Simulation summary

Calculations on BaCuRbSe4Sn (space group I-4) with HSE06 yield a magnetic moment of 0.00 μB/atom.
Calculations on LaNiInH2 (space group Amm2) with r²SCAN yield an incompressibility of 79 GPa.
Calculations on Sc2Se4Zn spinel with DD-RSH-CAM with spin-orbit coupling yield a calculated bandgap energy of 1.16 eV. When it is measured, the band gap is 1.35 eV (powder, diffuse reflectance).
Calculations on FeNbO4 (space group I4_1md) with HSE06 yield a V/N of 11.0 A^3/atom. In the lab, FeNbO4 (P2/c) shows a volume of 10.82 Å³/atom (diffraction).
Calculations on Fe2AlB2 (space group P4/mbm) with r²SCAN yield a maximum magnetic moment on an individual atom of 1.57 Bohr magnetons, a μ_0M_s of 0.79 T, a modulus of the electron spin polarization P(EF) of 86 % and an E(lowest non-FM order) − E(FM) of 64 meV per magnetic atom. As measured, Fe2AlB2 (Cmmm) has an ordered moment of 1.22 μB (for Fe, 5 K, SQUID saturation magnetization per Fe atom). As measured, FeAl0.5B (alloy, Cmmm) has a saturation moment per atom of 0.476 μB (2 K, SQUID saturation magnetization).
With r²SCAN, we obtain for AgHg3Pd4 (space group P4/mmm) a formation energy of -0.21 eV atom⁻¹.
With HSE06, we obtain for CaO4Y2 (space group Fd-3m) a calculated bandgap energy of 5.80 eV.
Calculations on Cu4IPSe4 (space group I-4) with r²SCAN yield a crystallographic density Dx of 5.60 g/cm^3, an energy relative to competing phases of 11 meV per atom and a cohesion energy of 3.23 eV atom⁻¹.
With r²SCAN, we obtain for Ca3CoLiO6 (space group R-3c) an energy relative to competing phases of 3 meV per atom.
Calculations on orthorhombic O12W3Y2 (100) (on: cation) with r²SCAN+U yield an E_ads (H2O, metal/metalloid ion site) of -1.18 eV, an E_ads (NH3, metal/metalloid ion site) of -1.18 eV and a cation-site adsorption energy of H2O relative to that of NH3 of 0.01 eV.
With r²SCAN, we obtain for the (112) surface of Mn2Al2Ge (space group P4/nmm) a work function φ of 4.52 eV.
With r²SCAN, we obtain for Zr3WRe5 (space group R-3) a weighted surface energy of the Wulff shape of 2.97 J/m2, a relative area of the most exposed facet family in the Wulff construction of 29 %, a flatness of the Wulff polyhedron of 1.01, an elongation of the crystal's equilibrium form of 1, a particle sphericity from the Wulff construction of 0.97 and an E_form (5 nm NP) of 0.035 eV atom⁻¹.
With HSE06, we obtain for BiLaNd6O12 (space group R-3) (remark: 4f levels left out) a calculated Eg (direct) of 4.34 eV.
Calculations on Si2Zr (space group P6_222) with r²SCAN+rVV10 yield a formation energy of -0.52 eV atom⁻¹. Measurements on Si2Zr (orthorhombic, Cmcm) find a formation enthalpy of -151.1 kJ/mol, or -0.522 eV/atom.
Calculations on LiMg2Al5Te10 (space group I-4) with r²SCAN+rVV10 yield a magnetic moment of 0.00 μB/atom.
With r²SCAN, we obtain for BeNi2Si (space group Fm-3m) a V/N of 9.8 A^3/atom.
With r²SCAN, we obtain for Ag4ScSn3Te8 (10-11) (space group R-3m) a surface energy per unit area of 0.33 J/m2.
Calculations on the (10-12) surface of Ni6GeP2 (space group P-62c) (no spin) with r²SCAN yield a work function φ of 4.72 eV.
With r²SCAN, we obtain for AlB2-type B2Mg a surface energy γ of the lowest-energy face in its most stable termination of 1.06 J/m2 and a Φ (lowest-energy face, lowest-energy termination) of 4.32 eV.
With HSE06, we obtain for orthorhombic O5Sm2Ti a static dielectric constant of 15.1.
Calculations on Cu2O5Re (space group P-1) with r²SCAN yield a crystallographic density Dx of 6.07 g/cm^3, a cohesion energy of 4.89 eV atom⁻¹ and a total density of states (TDOS) at EF of 0.214 per eV per atom.
With r²SCAN+rVV10, we obtain for S7Sc6 (space group R-3) a formation energy of -2.15 eV atom⁻¹.
Calculations on orthorhombic Fe3B (space group Pnma) with r²SCAN yield a formation energy of -0.16 eV atom⁻¹.
With r²SCAN+rVV10, we obtain for MgSe (space group P4/nmm) a magnetic moment of 0.00 μB/atom.
With r²SCAN+rVV10, we obtain for Be2GeTe4 (space group P-42c) a formation energy of -0.24 eV atom⁻¹.
Calculations on As2MoNbS4 (001) (space group P2_1/m) with r²SCAN yield a surface energy per unit area of 0.05 J/m2.
Calculations on GeSi3 (space group R-3m) with r²SCAN yield a crystallographic density Dx of 3.14 g/cm^3, an energy relative to competing phases of 7 meV per atom and a cohesion energy of 4.46 eV atom⁻¹.
Calculations on Bi2Na6O (space group C2/m) with r²SCAN+rVV10 yield an incompressibility of 22 GPa.
Calculations on Heusler Pd2ScSn (space group Fm-3m) with r²SCAN yield a crystallographic density Dx of 8.94 g/cm^3, an energy relative to competing phases of -36 meV per atom, a cohesion energy of 4.76 eV atom⁻¹ and a total density of states (TDOS) at EF of 0.42 per eV per atom.
Calculations on GeHMg7O32V15 (space group P1) with r²SCAN+U (remark: the magnetic order is undecided) yield a magnetic moment of 0.11 μB/atom.
With r²SCAN+rVV10, we obtain for LiP3 (space group P21/m) a crystallographic density Dx of 2.06 g/cm^3, an energy relative to competing phases of 93 meV per atom and a cohesion energy of 3.33 eV atom⁻¹.
With r²SCAN, we obtain for Hf2NSb (10-11) (space group P6_3/mmc) a work function φ of 4.16 eV.